Computed values

Task: estimate the DFT-LDA result for CoPt2Cu2 in P-3m1, No. 164.
Answer: electronic DOS in a window of about ±0.2 eV centered on the Fermi energy 0.802 states/eV per atom, spin polarisation of the electronic states near the Fermi level -52.86 %, maximum atom-resolved spin moment 1.784 μ_B and orbital part of the moment on the most strongly magnetic element 0.109 μ_B

Q: What does sX-LDA give for TlCdCrF6 in P312, No. 149?
A: The net magnetization is 0.33 μB per atom.

Task: estimate the r2SCAN meta-GGA result for CaAsF in Cmcm, No. 63.
Answer: formation energy per atom -2.49 eV per atom

Task: estimate the DFT (PBEsol) result for Sc3N in R-3c, No. 167 (-0.5% biaxial strain in the (10-10) plane).
Answer: electronic DOS in a window of about ±0.2 eV centered on the Fermi energy 1.304 states/eV per atom, strain-induced change in total energy 0.526 meV/atom and average of the two in-plane principal stresses (tension taken as positive) -0.937 GPa

Task: estimate the r2SCANh result for Zn2Sc2S2Se3 in P-3m1, No. 164.
Answer: computed minimum direct band gap 1.546 eV

Q: What does r2SCAN meta-GGA give for VFeCo6 in P-6m2 (remark: doubtful)?
A: The electronic DOS in a window of about ±0.2 eV centered on the Fermi energy is 0.951 states/eV per atom, the spin polarisation of the electronic states near the Fermi level is -65.69 % and the maximum atom-resolved spin moment is 2.911 μ_B.

Q: What does DFT (PBEsol) give for NbNi7 in P-6m2, No. 187?
A: The elastic stiffness coefficient c33 is 405.9 GPa, the elastic stiffness coefficient c44 is 70.05 GPa, the isotropic Poisson ratio (VRH) is 0.333, the aggregate compressional wave velocity VP is 6.075 km s⁻¹, the transverse sound velocity vt of the polycrystalline aggregate is 3.039 km s⁻¹ and the Debye temperature derived from elastic moduli is 454.4 K.

Task: estimate the MACE-MPA-0 (machine-learned potential) result for SrPtIn6 in P4/mmm, No. 123.
Answer: V/N 26.9 Å³ per atom

Q: What does PET-OMAD-S (machine-learned potential) give for Ga2Al4AsP5 in P3m1, No. 156?
A: The elastic stiffness coefficient c44 is 36.66 GPa, the isotropic Poisson ratio (VRH) is 0.273, the Vickers hardness (empirical model) is 6.344 GPa, the aggregate compressional wave velocity VP is 6.499 km s⁻¹, the transverse sound velocity vt of the polycrystalline aggregate is 3.632 km s⁻¹ and the Debye temperature derived from elastic moduli is 438.2 K.

Q: What does PET-OMat-S (machine-learned potential) give for Pt5Cu2Al7 in Cmmm, No. 65?
A: The bulk modulus B0 is 160 GPa.

Q: What does vdW-DF3-opt1 give for L12-ordered Au3Cu?
A: The mean Fermi velocity ⟨vF⟩ is 8.482 10⁵ m/s.

Q: What does PBEsol+SOC give for HfZrNi4Si4 in Cmmm, No. 65?
A: The electronic DOS in a window of about ±0.2 eV centered on the Fermi energy is 0.584 states/eV per atom.

Task: estimate the r2SCAN0 result for germanium disulphide (GeS2) in P42/nmc, No. 137 (+1% uniaxial strain along [001]).
Answer: computed minimum direct band gap 3.591 eV

Q: What does HSE06+D3(BJ) give for dimercury difluoride (HgF) in F-43m, No. 216?
A: The computed bandgap energy is 0.00 eV.

Task: estimate the AM05+U result for neptunium(III) chloride (NpCl3) in P63/m, No. 176.
Answer: V/N 25.5 Å³ per atom
Experimentally, it has a volume of 25.36 Å³/atom (diffraction).

Q: What does rev-vdW-DF2 give for GeTeS4 in P2/m, No. 10 (on the lattice of SnTeS4)?
A: The electronic DOS in a window of about ±0.2 eV centered on the Fermi energy is 0.103 states/eV per atom, the G_VRH is 14.97 GPa, the VRH-averaged elastic modulus E is 36.61 GPa and the isotropic Poisson ratio (VRH) is 0.223.